With PBE, we obtain for SrMg<sub>3</sub>SiN<sub>4</sub> (I4<sub>1</sub>/a, no. 88) a lattice parameter a of 11.617 Å and a c of 13.635 Å. As measured, SrMg3SiN4 (I41/a) has a = 11.495, c = 13.512 Å (293 K, diffraction).
Calculations on α-molybdic anhydride (r2SCAN+rVV10 optimized structure) with G₀W₀@r²SCAN yield a calculated energy band gap of 3.63 eV. Experiment gives MoO3 (Pnma) a band gap of 3.0 eV (orthorhombic layered).
Calculations on yttrium iron garnet (Y<sub>3</sub>Fe<sub>5</sub>O<sub>12</sub>) with PBE+D3 yield an elastic constant C<sub>33</sub> of 241 GPa, an elastic constant C<sub>44</sub> of 66.8 GPa and an elastic constant C<sub>66</sub> of 66.8 GPa. In the lab, it shows a C44 of 76.4 GPa (298 K).
Calculations on CaB4O7 (P21/c) with PBE+D3 yield an average volume per atom of 10.0 Å³ per atom.
Calculations on B1 strontium monotelluride with revPBE yield an aggregate shear modulus of 19.0 GPa, an effective isotropic Young modulus Y of 47.1 GPa, an aggregate Poisson's ratio of 0.236, an elastic constant C<sub>11</sub> of 67.0 GPa, an elastic constant C<sub>12</sub> of 11.1 GPa and an elastic constant C<sub>13</sub> of 11.1 GPa.
Calculations on BaMnF4 (Cmc21) with r²SCANh yield an elastic constant C<sub>33</sub> of 71.0 GPa, an elastic constant C<sub>44</sub> of 21.7 GPa and an elastic constant C<sub>66</sub> of 23.9 GPa.
With optB86b-vdW, we obtain for C15 ZrMo<sub>2</sub> an elastic constant C<sub>33</sub> of 265 GPa, an elastic constant C<sub>44</sub> of 64.6 GPa and an elastic constant C<sub>66</sub> of 64.6 GPa.
With CAM-B3LYP, we obtain for Rb<sub>4</sub>Ge(P<sub>2</sub>S<sub>6</sub>)<sub>2</sub> (C2/c, no. 15) (r2SCAN+rVV10 optimized structure) a calculated E<sub>g</sub>^dir of 6.01 eV.
Calculations on gadolinium orthovanadate (I4<sub>1</sub>/amd, no. 141) with rev-vdW-DF2 yield an elastic constant C<sub>33</sub> of 293 GPa, an elastic constant C<sub>44</sub> of 42.8 GPa and an elastic constant C<sub>66</sub> of 13.7 GPa.
With G₀W₀@r²SCAN, we obtain for Tm<sub>2</sub>CdS<sub>4</sub> (Fd-3m, no. 227) (geometry optimized with r2SCAN) (remark: 4f levels left out) a calculated energy band gap of 2.80 eV. In experiments on it, the optical gap is 2.4 eV (spinel, approximate, optical absorption).
Calculations on Pd3Si (Pnma) with revTPSS yield a lattice parameter a of 5.707 Å, a cell parameter along the b axis of 7.565 Å and a c of 5.250 Å. When it is measured, a = 5.735, b = 7.555, c = 5.26 Å (diffraction, on the paper's own axes).
Calculations on Pt<sub>2</sub>Al<sub>3</sub> (P-3m1, no. 164) with MACE-MPA-0 (a learned potential that was trained on PBE), at its own relaxed structure and not DFT's yield a formation energy per atom of -0.99 eV/atom. Measurements on it find a formation enthalpy of -475 kJ/mol, or -0.9846 eV/atom (quoted from the de Boer and Pretorius compilations).